[HSE06] Cd₂F₆Sr (space group C2/m, No. 12): calculated smallest direct gap = 6.116 eV
[vdW-DF2] MgTe (magnesium telluride) (space group P6₃/mmc, No. 194), at p = 4 GPa: calculated smallest direct gap = 0.619 eV [measured: MgTe (F-43m) at ambient pressure: band gap 3.67 eV (2 K)]
[HSE06+D3] WS₂ (tungsten disulfide) (space group P6̄m2, No. 187): calculated smallest direct gap = 2.365 eV, hole mass (harmonic mean over directions) = 0.703 m_e [measured: WS2 (P63/mmc): smallest direct gap 1.97 eV (roughly, as the A exciton's energy, at an unstated temperature, by spectroscopic ellipsometry, on exfoliated multilayer flakes); WS2 (single layer, P63/mmc): hole mass 0.39 m_e (monolayer, film, 300 K, parabolic fit of ARPES bands)]
[GW (G0W0@PBE)] Bi₂Se₂Te (space group R3m, No. 160), +2% (0001) biaxial strain: calculated smallest direct gap = 0.525 eV [measured: unstrained Bi2Se2Te (alloy, R-3m): band gap 0.25 eV (ARPES at 10-80 K)]
[HSE06] Al₃AuO₆ (space group P1̄, No. 2), at p = 2 GPa: calculated smallest direct gap = 3.573 eV
[HSE06+D3] GaIn₃SSe₂Te (space group P2/m, No. 10), under +0.75% shear between [100] and [010]: calculated smallest direct gap = 1.192 eV, energy relative to the unstrained cell = 0.126 meV/atom, shear stress = 0.185 GPa
[GLLB-SC] Cu₂Se₂SiTe₂Zn (space group Fmm2, No. 42), at p = 8 GPa: calculated smallest direct gap = 0.950 eV
[r2SCAN+D3(BJ)] Cd2Al2Se3Te2 (space group P-3m1), +3% biaxial strain in the (0001) plane, other dimensions held: calculated smallest direct gap = 1.508 eV
[DD-r2SCANH] HgMgTe₃Zn (space group Imm2, No. 44): calculated smallest direct gap = 1.605 eV
[HSE06] HP-clinoenstatite magnesium metasilicate, under +3.6% shear between [001] and [010]: calculated smallest direct gap = 6.793 eV, energy relative to the unstrained cell = 3.926 meV/atom, shear stress = 3.452 GPa [measured: unstrained MgSiO3 (enstatite, Pbca): band gap 8.8 eV (300 K, normal-incidence specular reflectance)]
[MS2] ordered In₀.₅Ga₀.₅N (space group R3m, No. 160), under +1.2% shear between [112̄0] and [11̄00] (remark: doubtful: the gap is so narrow that the bands may be crossed or inverted): calculated smallest direct gap = 0.140 eV [measured: In0.5Ga0.5N (alloy, wurtzite, P63mc): band gap 1.75 eV (film, 295 K, optical absorption)]
[HSE12] MnNa₂Se₄Si (space group P4̄, No. 81), +1% (100) biaxial strain: calculated smallest direct gap = 3.332 eV, largest spin moment on one atom = 4.467 μB